Computed values

Within WC, Pt₂Al₃ (P6₃/mmc) is found to have a theoretical bandgap energy of 0.0 eV.

Ta₂Au₂C (R-3m) was studied in LDA, where its theoretical bandgap energy equals 0.0 eV.

calcium plumbate (I4/mmm) (on the lattice of Ca2ZrO4) was studied in DD-RSH-CAM, where its theoretical bandgap energy equals 3.8 eV. When Ca2PbO4 (Pbam) is measured, the optical gap is 2.94 eV (from a Tauc plot, at an unstated temperature, by diffuse reflectance, on a powder).

Within AM05, Ni₂CuSn₄ (R-3m) is found to have a theoretical bandgap energy of 0.0 eV.

Within PBEsol+DMFT, V₂CrS₄Se₂ (P3m1) (+2.25% biaxial strain in the (0001) plane) is found to have a theoretical bandgap energy of 0.0 eV.

β-cesium lead bromide (-3% uniaxial strain along [100], other dimensions held) was studied in HSE06, where its theoretical bandgap energy equals 2.4 eV.

Within HSE06, VPt2SSe5 (P3m1) (spins alternating (10-10) planes) is found to have a theoretical bandgap energy of 0.0 eV.

Within HSE06, Bi2WO6 (Aea2) is found to have a theoretical bandgap energy of 3.5 eV.

Within HSE06, wurtzite cadmium sulfide (P6₃mc) (-0.5% uniaxial strain along [1-100]) is found to have a theoretical bandgap energy of 2.2 eV. Experimentally, unstrained CdS (P63mc) has a band gap of 2.4 eV (bulk).

CoPd₂ (Cmcm) (spins up-down-up-down) was studied in WC, where its theoretical bandgap energy equals 0.0 eV.

Within HSE06@PBE, KNaTa2O6 (Amm2) is found to have a theoretical bandgap energy of 4.0 eV.

bismuth dioxide (P4₂/mnm) (started as rutile) was studied in HSE06, where its theoretical bandgap energy equals 0.0 eV. Measurements on BiO2 (monoclinic, C2/c) find an optical gap of 2.0 eV (powder, UV-Vis diffuse reflectance).

hafnium oxide (Pmn2₁) (+3.38% shear strain between [100] and [010]) was studied in LDA (VWN), where its theoretical bandgap energy equals 3.7 eV. Measurements on unstrained HfO2 (phase not stated) find a band gap of 6.0 eV.

KAg₃CdC₆N₆ (P312) was studied in PBE0, where its theoretical bandgap energy equals 4.3 eV.

TiMnCrO6 (P312) (+2.4% shear strain between [0001] and [1-100]) was studied in PBEsol+DMFT (remark: not the ground state), where its theoretical bandgap energy equals 0.0 eV.

Rb2MgIBr3 (Immm) (at 1.5 GPa) was studied in M05-2X, where its theoretical bandgap energy equals 7.2 eV.

Within PBEsol, Sr₄Ca₂SnGeSe₈ (C2/m) (+3.6% shear strain between [001] and [010]) is found to have a theoretical bandgap energy of 1.6 eV.

Sn₄GeSi₇ (P3m1) was studied in PBEsol, where its theoretical bandgap energy equals 0.0 eV.

Within HSE06, Sn₂SiGeO₈ (Pmma) is found to have a theoretical bandgap energy of 3.6 eV.

Within CAM-B3LYP, Cd₅Zn₃Se₆Te₂ (R3m) is found to have a theoretical bandgap energy of 2.9 eV.

SrAuO₂ (C2/m) was studied in HSE06, where its theoretical bandgap energy equals 3.1 eV.

Within LDA, IrGe (P213) is found to have a theoretical bandgap energy of 0.0 eV. When IrGe (B13, MnP type, Pnma) is measured, the band gap is 0 eV (a metal, no gap).

VCo3 (P63/mmc) (-1.5% biaxial strain in the (0001) plane) was studied in HISS, where its theoretical bandgap energy equals 0.0 eV.

Within HSE06, indium oxide (C2/m) (at 8 GPa) is found to have a theoretical bandgap energy of 2.3 eV. In experiments on In2O3 (cubic bixbyite, Ia-3) at ambient pressure, the band gap is 2.9 eV.

LaZr (Pm-3m) was studied in HSEsol, where its theoretical bandgap energy equals 0.0 eV.

Within SCAN+rVV10, americium phosphide (R-3m) (remark: not the ground state) is found to have a theoretical bandgap energy of 0.0 eV.

SrHfPb₂O₆ (F-43m) was studied in HSE06, where its theoretical bandgap energy equals 4.2 eV.

Within LDA+U+SOC, SrCaAu₄Sn₄ (P4mm) is found to have a theoretical bandgap energy of 0.0 eV.

C₄H₆N₄O₃S₂ (P-1) (-1.5% biaxial strain in the (100) plane) was studied in r²SCAN+D4, where its theoretical bandgap energy equals 3.6 eV.

Ba2WO5 (Pnma) (+2.25% shear strain between [001] and [100]) was studied in HSE06, where its theoretical bandgap energy equals 4.3 eV. Experimentally, unstrained Ba2WO5 (Pnma) has a band gap of 3.9 eV (powder, UV-vis diffuse reflectance).

Within HSE06, YGaSnSi (P4/mmm) (+3% biaxial strain in the (110) plane) is found to have a theoretical bandgap energy of 0.0 eV.

Rb2NaCoH6 (P-3m1) was studied in HSEsol, where its theoretical bandgap energy equals 4.1 eV.